Simulation summary

PBE+D3(BJ) predicts that ordered P2S1.5Se1.5 (Cm) ((001) in-plane biaxial strain of -1.2%) has a longest Se bond length in the first coordination shell of 2.580 angstrom and an ε_zz (z normal to the (001) plane) of 0.596 %.

PBEsol predicts that Al2Ga2N3As (Pm) (uniaxial strain ε = -2% along [100]) has a calculated band gap of 0.0 eV.

revPBE gives LiIn (Pm-3m) a D(E) averaged from about 0.2 eV below to about 0.2 eV above E_F of 0.322 states/eV per atom and an avg. Fermi velocity v_F of 12.12 10⁵ m/s.

LDA gives ordered SnS0.25Se0.25Te0.5 (Pm) (remark: doubtful: it includes the strain energy of another functional's geometry) a heat of formation of -0.3 eV atom⁻¹.

LDA gives Pt6FeMn (P4/mmm) (remark: doubtful: it includes the strain energy of another functional's geometry) a heat of formation of -0.2 eV atom⁻¹.

Experiment gives Rh (Fm-3m) a bulk modulus of 270.4 GPa (measurement temperature between 1 and 300 K). PBEsol predicts that Rh has a bulk modulus of 291 GPa.

PBEsol predicts that Lu4PN3 (Pm-3m) has a heat of formation of -1.5 eV atom⁻¹.

LDA predicts that Mg2AsBr (R3m) has an elastic tensor component C44 of 7.41 GPa, a Poisson's ratio from the Hill-averaged bulk and shear moduli of 0.361, a polycrystalline longitudinal sound velocity of 3.740 km s⁻¹, a transverse acoustic velocity v_T in polycrystalline form of 1.746 km s⁻¹ and a Debye temperature from elastic wave velocities of 193.4 K.

PBEsol predicts that Ga2ZnNi (P-3m1) has a heat of formation of -0.2 eV atom⁻¹.

As measured, unstrained Nb3Te4 (P63/m) has a volume of 25.69 Å³/atom (diffraction). SevenNet-0 (machine-learned potential) predicts that Nb3Te4 (P63/m) (uniaxial strain ε = -1% along [1-100]) has a volume per atom of 26 Å³/atom.

SevenNet-0 (machine-learned potential) gives Pb2AuGe2 (Aea2) (remark: without LO-TO splitting) a highest phonon wavenumber at q = 0 (without LO–TO splitting) of 161 1/cm.

PET-OMAD-S (machine-learned potential) gives Al2In3N2Sb3 (Imm2) a heat of formation of 0.0 eV atom⁻¹.

PET-OMat-S (machine-learned potential) predicts that V2TaC2Si (P3m1) (remark: without LO-TO splitting) has a highest phonon wavenumber at q = 0 (without LO–TO splitting) of 667 1/cm.

PBEsol gives Na3SbAs2Cl2 (Fmm2) (at a pressure of 1.5 GPa) a cell parameter a of 9.057 angstrom, a unit cell dimension b of 11.71 angstrom, a lattice constant c of 6.752 angstrom, a crystallographic density D_x of 3.817 g/cm3, an average nearest-neighbor distance of 2.750 angstrom and a minimum first-shell distance around Na of 2.787 angstrom.

Experiment gives PbTe (Fm-3m) an electronic permittivity of 34.2 (5.6e+16 carriers per cm³, 300 K, p-type). Experiment gives unstrained PbTe (Fm-3m) a refractive index of 5.66 (at 10000 nm, 300 K). PBEsol predicts that rock-salt PbTe (uniaxial strain ε = +1.2% along [001]) (remark: doubtful) has a mean clamped-ion dielectric constant of 30.69 and a zero-frequency electronic refractive index (directional average) of 5.540.

PBE gives InHfBaSi2 (Cmmm) a volume per atom of 25 Å³/atom.